## FeMoV2 in Fm-3m
vdW-DF results
remark: doubtful
mean magnitude of the group velocity on the Fermi surface: 2.149 10⁵ m/s

## ordered Mg0.25Zn0.75S0.5Se0.5 in R3m
PBEsol results
remark: without LO-TO splitting
highest Γ-point phonon frequency: 352 cm⁻¹

## TaMoAs2 in Imm2
PET-OMAD-S (machine-learned potential) results
compression modulus: 183 GPa

## Zr3ScN4 in Cmmm
r2SCAN results
electron-phonon coupling strength λ: 0.661
electron mean free path λ (300 K): 5.654 nm

## AuNO2F6 in P2/m, at 1.5 GPa
HSE06+D3(BJ) results
remark: without LO-TO splitting
highest Γ-point phonon frequency: 2524 cm⁻¹

## Zr2N2O in I4/mmm
LDA results
calculated minimum vertical band gap: 1.864 eV

## Hf3ZrCN3 in I4mm
LDA results
remark: doubtful: it includes the strain energy of another functional's geometry
formation energy from the elements: -1.9 eV/atom

## Al2RhRu2Ti in P4mm
r2SCAN results
V/N: 14 Å³/atom

## SnInPd in Ima2
HSE06 results
remark: without LO-TO splitting
highest Γ-point phonon frequency: 195 cm⁻¹

## RhPt2Ni in P4/mmm
r2SCAN results
volumetric mass density: 16.50 g/cm³
nearest-neighbor distance averaged over all atoms: 2.697 Å
average bond length from Ni to its 12 closest atoms: 2.698 Å
average bond length from Pt to its 12 closest atoms: 2.698 Å

## La2CuSi in Amm2
HSE06 results
V/N: 26 Å³/atom

## Li2GeSe3 in Imm2, +2% biaxial strain in the (001) plane
HSE06 results
V/N: 24 Å³/atom

## CN6O in Pnma, at 2 GPa
r2SCAN+D3(BJ) results
remark: without LO-TO splitting
highest Γ-point phonon frequency: 2294 cm⁻¹

## Al3Pd2Nb in P4/mmm
TM results
formation energy from the elements: -0.7 eV/atom

## NiZr2Si in P2_1/m
r2SCAN+rVV10 results
V/N: 17 Å³/atom

## Zn3PdPt2Zr3 in P-62m
OFR2 results
DOS near E_F (about ±0.2 eV): 0.636 states/eV per atom

## Cu2LaBaSb2 in P-3m1
rSCAN results
DOS near E_F (about ±0.2 eV): 0.507 states/eV per atom

## Mg2Al2S3Te2 in P-3m1, at 4.5 GPa
r2SCAN+D3(BJ) results
remark: without LO-TO splitting
highest Γ-point phonon frequency: 605 cm⁻¹

## selenium (Se) in C2/m
HSE06+D3(BJ) results
calculated electronic band gap: 0.8 eV
observed: Se (hexagonal tellurium structure): band gap = 1.8 eV (298 K)

## TiV3CN3 in Pm-3m
HSEsol results
DOS near E_F (about ±0.2 eV): 0.518 states/eV per atom

## Sr4SbBr5 in C2/m
LDA results
remark: doubtful: it includes the strain energy of another functional's geometry
formation energy from the elements: -2.1 eV/atom

## ordered TiS1.5Se0.5 in Pm
rVV10 results
formation energy from the elements: -1.4 eV/atom

## ordered Ge0.25Si0.75 in P2/m, ε_biax = -1% in the (010) plane
HISS results
V/N: 20 Å³/atom

## hexagonal zinc telluride in P6_3mc, ε_biax = +3% in the (11-20) plane
HSE06 results
V/N: 30 Å³/atom
observed: unstrained ZnTe (P63mc): volume = 27.59 Å³/atom (diffraction)